DFT results

We ran HSE06 on chalcopyrite ZnGeAs2 and found that its calculated direct band gap is 1.04 eV. In experiments on it, the band gap is 1.15 eV.

We ran HSE06 on TlF [P-43m] and found that its calculated direct band gap is 3.22 eV.

When KMgAlF6 (potassium magnesium aluminum fluoride) [F-43m] is calculated with HSE06, the calculated direct band gap is 9.85 eV.

We ran r2SCAN+rVV10 on Na2BeF4 (sodium beryllium fluoride) [I-42m] and found that its calculated direct band gap is 7.35 eV.

We ran HSE06 on Sc2Ti2O7 (scandium titanium oxide) [C2/m] and found that its calculated direct band gap is 5.66 eV, its volumetric mass density is 3.45 g/cm^3 and its energy above the lowest-energy combination of other phases is 0 meV per atom.

When K2Rb4Kr3Te3 [I4/mmm] is calculated with HSE06, the calculated direct band gap is 3.03 eV.

We ran HSE06 on Rb2NaTmCl6 (rubidium sodium thulium chloride) [Fm-3m] (remark: 4f levels left out) and found that its calculated direct band gap is 6.57 eV.

When Sr4PCl5 [Immm] is calculated with HSE06, the calculated direct band gap is 2.72 eV.

When TlSbS2 [C2/c] is calculated with HSE06+D3, the calculated direct band gap is 1.48 eV, the volumetric mass density is 6.23 g/cm^3 and the energy above the lowest-energy combination of other phases is 23 meV per atom. Experiment gives TlSbS2 (P-1) a smallest direct gap of 1.69 eV (300 K, reflectivity). Experiment gives TlSbS2 (weissbergite, P-1) a density of 5.79 g/cm³.

When ZnBe2Pt2S5 [I-4m2] is calculated with HSEsol, the calculated direct band gap is 2.49 eV and the volumetric mass density is 6.30 g/cm^3.

When RbBaBiF6 (rubidium barium bismuth fluoride) [P3] is calculated with HSE06, the calculated direct band gap is 6.90 eV and the volumetric mass density is 5.72 g/cm^3.

We ran HSE06 on LiAlS2 [P41212] and found that its calculated direct band gap is 5.01 eV.

When NaBiO2 (sodium bismuth oxide) [Cc] is calculated with HSE06, the calculated direct band gap is 2.03 eV.

When Cs2ZrBiAs (cesium zirconium bismuth arsenide) [C2/m] is calculated with HSE06, the calculated direct band gap is 0.92 eV.

We ran HSE06 on Ti2GeO6 [C2/m] and found that its calculated direct band gap is 3.91 eV, its volumetric mass density is 4.65 g/cm^3 and its energy above the lowest-energy combination of other phases is 49 meV per atom.

We ran r²SCAN on VMgSiO4 [Imma] and found that its calculated direct band gap is 2.64 eV.

When GaHfTaO6 (gallium hafnium tantalum oxide) [P312] is calculated with HSE06, the calculated direct band gap is 5.31 eV.

We ran HSE06 on KAuH3 [I4/mmm] and found that its calculated direct band gap is 2.48 eV.

When K2MgZnSb2 [P-4m2] is calculated with HSE06, the calculated direct band gap is 0.79 eV.

We ran HSE06 on Sc2Sb3Te3Br9 [P31m] and found that its calculated direct band gap is 2.18 eV.

We ran HSEsol on NaTl3Te4 [I422] and found that its calculated direct band gap is 0.94 eV and its volumetric mass density is 7.58 g/cm^3.

When Rb3PtH5 [P4/mbm] is calculated with r²SCAN, the calculated direct band gap is 3.51 eV.

When Na8O9P2 [R-3] is calculated with HSE06, the calculated direct band gap is 3.75 eV.

When CuLa2O3F2 [Cccm] is calculated with r²SCAN, the calculated direct band gap is 1.09 eV.

We ran HSE06 on LiTaRhIn [F-43m] and found that its calculated direct band gap is 1.83 eV.

We ran r²SCAN on Ca2EuTaO6 (calcium europium tantalum oxide) [R-3] and found that its calculated direct band gap is 0.82 eV.

We ran HSE06 on KIBr2 [Pnma] and found that its calculated direct band gap is 2.95 eV.

We ran PBE on K3LiPd2O6 (potassium lithium palladium oxide) [C2/m] and found that its calculated direct band gap is 1.36 eV.

When CsLiPtSe3 [C2/m] is calculated with PBE, the calculated direct band gap is 0.77 eV.

We ran HSE06 on 1T-Lu2CCl2 and found that its calculated direct band gap is 1.82 eV.

When WF3 (tungsten fluoride) [Pm-3m] is calculated with HSE06+D3, the calculated direct band gap is 3.85 eV and the volumetric mass density is 5.89 g/cm^3.

When NaFeF3 (sodium iron fluoride) [Cmcm] is calculated with PBE, the calculated direct band gap is 0.37 eV.